orthorhombic CdP2
functional: vdW-DF3-opt1
calculated maximum gap around the Fermi energy: 1.347 eV
calculated energy gap between occupied and unoccupied states: 1.347 eV
lab value: CdP2 (phase not stated): band gap 2.02 eV

Al2GaIn5As8 (space group Pm, no. 6), neutral vacancy on the In sublattice (site 1 of 5), periodic cell with 32 atoms
functional: HSE
remark: doubtful: the run may have ended in a false, metastable or unconverged electronic or spin state
calculated maximum gap around the Fermi energy: 0.665 eV
calculated energy gap between occupied and unoccupied states: 0.000 eV

Hf3S4Se2 (space group P31m, no. 157), neutral S-on-Se antisite defect, periodic cell with 27 atoms
functional: DD-PBE0+SOC
calculated maximum gap around the Fermi energy: 1.499 eV
calculated energy gap between occupied and unoccupied states: 1.499 eV

wolframite-type MoMgO4 (space group P2/c, no. 13), substitutional In impurity at the Mg site, substitution level 1/4
functional: HSE
calculated maximum gap around the Fermi energy: 2.584 eV
calculated energy gap between occupied and unoccupied states: 0.912 eV
total spin magnetic moment of the cell: 0.982 μ_B
maximum site-projected spin moment: 0.717 μ_B
lab value: undoped MoMgO4 (C2/m): band gap 4.97 eV (single crystal, optical absorption edge)

SnHfS3Se (space group P3m1, no. 156)
functional: optB88-vdW
calculated maximum gap around the Fermi energy: 0.488 eV
calculated energy gap between occupied and unoccupied states: 0.488 eV

Zr2HfS6 (space group R-3, no. 148), substitutional Sn impurity at the Hf site, substitution level 1/4
functional: LDA
calculated maximum gap around the Fermi energy: 0.509 eV
calculated energy gap between occupied and unoccupied states: 0.509 eV

Cs2As3 (space group Fmmm)
functional: HSE
calculated maximum gap around the Fermi energy: 0.955 eV
calculated energy gap between occupied and unoccupied states: 0.955 eV

HfCl2Br2 (space group P2/c, no. 13), substitutional S impurity at the Br site, substitution level 1/12
functional: PBE0
remark: doubtful
calculated maximum gap around the Fermi energy: 2.686 eV

TiZr3O8 (space group P-43m, no. 215), substitutional Nb impurity at the Ti site, substitution level 1/4
functional: r²SCAN
remark: doubtful: the run may have ended in a false, metastable or unconverged electronic or spin state
calculated maximum gap around the Fermi energy: 3.674 eV
calculated energy gap between occupied and unoccupied states: 0.000 eV

Al3PAs2 (space group Pm, no. 6)
functional: HSE
calculated maximum gap around the Fermi energy: 2.062 eV
calculated energy gap between occupied and unoccupied states: 2.062 eV

InGaB2N4 (space group I-42m)
functional: GGA-PBEsol
calculated maximum gap around the Fermi energy: 1.946 eV
calculated energy gap between occupied and unoccupied states: 1.946 eV

Sn4GeTe5 (space group C2/m, no. 12), neutral vacancy on the Sn sublattice (site 2 of 2), periodic cell with 30 atoms
functional: HSE
calculated maximum gap around the Fermi energy: 0.578 eV
calculated energy gap between occupied and unoccupied states: 0.000 eV

TiV3O8 (space group Pm)
functional: HISS
remark: doubtful
calculated maximum gap around the Fermi energy: 3.555 eV

Sn2GeSi3N8 (space group R3m, no. 160), neutral vacancy on the N sublattice (next to 1 Ge and 3 Si), periodic cell with 28 atoms
functional: HSE
calculated maximum gap around the Fermi energy: 0.711 eV
calculated energy gap between occupied and unoccupied states: 0.000 eV

Mg3BN3 (space group P4/mmm, no. 123)
functional: BLYP
calculated maximum gap around the Fermi energy: 0.413 eV
calculated energy gap between occupied and unoccupied states: 0.413 eV

Mg2SiO4 (space group Cmc21, no. 36), substitutional B impurity at the Si site, substitution level 1/6
functional: SCAN
calculated maximum gap around the Fermi energy: 3.905 eV
calculated energy gap between occupied and unoccupied states: 1.390 eV
lab value: undoped Mg2SiO4 (forsterite, Pnma): band gap 8.7 eV (300 K, normal-incidence specular reflectance)